hafnium oxide [Pbcn, No. 60] by GW (G0W0@r2SCAN) -> calculated minimum direct band gap 6.827 eV; vs experiment: HfO2 (monoclinic, P21/c): smallest direct gap 5.61 eV (powder, 300 K, diffuse reflectance)
NaLiSc2S4 [P3m1, No. 156], (0001) in-plane biaxial strain of -3% by sX-LDA -> calculated minimum direct band gap 3.053 eV
Mg3Cd2HgTe6 [Cm, No. 8], uniaxial [100] strain of -3% by M06-SX -> calculated minimum direct band gap 1.884 eV
WMoO6 [R3m, No. 160], (0001) in-plane biaxial strain of -1% by vdW-DF-C09 -> calculated minimum direct band gap 1.982 eV
stannite-type copper cadmium tin sulfide by AM05 (remark: doubtful: the gap is so narrow that the bands may be crossed or inverted) -> calculated minimum direct band gap 0.084 eV; vs experiment: band gap 1.45 eV
Al6N5As [R3, No. 146], (0001) in-plane biaxial strain of +1% by HSE06 -> calculated minimum direct band gap 3.108 eV, hole effective mass mh* harmonically averaged over directions 0.856 m0, elastic strain energy 2.792 meV per atom, mean in-plane stress (negative in compression) 3.761 GPa
PbH4 [C2/c, No. 15] by GW (G0W0@r2SCAN) -> calculated minimum direct band gap 6.213 eV
MgSn2ZnTe4 [Pmm2, No. 25] by HSE06 -> calculated minimum direct band gap 0.808 eV